Computed values

ordered Ge₀.₅Si₂Sn₀.₅C₂ (space group P3m1, #156) / MACE-MPA-0 (machine-learned potential) (remark: doubtful: it relaxed to a cell whose proportions differ from the given one's by over 8%; without LO-TO splitting) / highest zone-center phonon 807 cm⁻¹
PtAs₂O₆ (space group P3̄1m, #162) / DFT-PBEsol (remark: without LO-TO splitting) / highest zone-center phonon 569 cm⁻¹
hafnium titanium oxide (HfTi₂O₆) (space group C222, #21), lattice parameters set to GeTi₂O₆ values / DFT-PBE (remark: without LO-TO splitting) / highest zone-center phonon 1038 cm⁻¹
Fe₃CoPt₃Ni₅ intermetallic (space group Pmm2, #25) / EAM (force field) (remark: without LO-TO splitting) / highest zone-center phonon 289 cm⁻¹
cadmium mercury zinc sulfide (CdHgZnS₃) (space group P3m1, #156), under biaxial strain of +2% in the (0001) plane / Stillinger-Weber (force field) (remark: without LO-TO splitting) / highest zone-center phonon 434 cm⁻¹
orthorhombic W₂C, uniaxial strain ε = -1.6% along [001] / DFT-PBEsol (remark: without LO-TO splitting) / highest zone-center phonon 769 cm⁻¹
ordered InTe₀.₂₅Se₀.₅S₀.₂₅ (space group P3m1, #156) / PBE+D3(BJ) (remark: without LO-TO splitting) / highest zone-center phonon 248 cm⁻¹
Mg5S4Te (space group R3m) / PET-MAD-S 1.6 (machine-learned potential) (remark: without LO-TO splitting) / highest zone-center phonon 406 cm⁻¹
strontium zirconium lead oxide (Sr₂ZrPbO₆) (space group P4/mmm, #123) / SevenNet-0 (machine-learned potential) (remark: without LO-TO splitting) / highest zone-center phonon 725 cm⁻¹
ordered In₀.₅Al₀.₅N (space group R3m, #160) / DFT-PBE (remark: without LO-TO splitting) / highest zone-center phonon 700 cm⁻¹
β-CuCl, under biaxial strain of +3% in the (0001) plane, other dimensions fixed / DFT-PBEsol (remark: without LO-TO splitting) / highest zone-center phonon 245 cm⁻¹; vs expt.: unstrained CuCl (F-43m): highest zone-centre phonon 173 cm⁻¹ (single crystal, 80 K, Raman)
ordered In₀.₂₅Ga₀.₃₇₅Sc₀.₃₇₅N (space group Pm, #6) / PET-OMAD-S (machine-learned potential) (remark: without LO-TO splitting) / highest zone-center phonon 657 cm⁻¹
barium iron niobium oxide (Ba₂FeNbO₆) (space group Fm3̄m, #225) / DFT-PBEsol (remark: without LO-TO splitting) / highest zone-center phonon 744 cm⁻¹
tin zinc oxide (SnZnO₂) (space group P4/nmm, #129) / DFT (LDA) (remark: without LO-TO splitting) / highest zone-center phonon 604 cm⁻¹
ordered Cd₀.₅Zn₀.₅SiO₃ (space group R3, #146) / MACE-MPA-0 (machine-learned potential) (remark: without LO-TO splitting) / highest zone-center phonon 749 cm⁻¹
hexagonal Li₃P, under biaxial strain of -0.5% in the (112̄0) plane / MACE-MPA-0+D3(BJ) (machine-learned potential) (remark: without LO-TO splitting) / highest zone-center phonon 506 cm⁻¹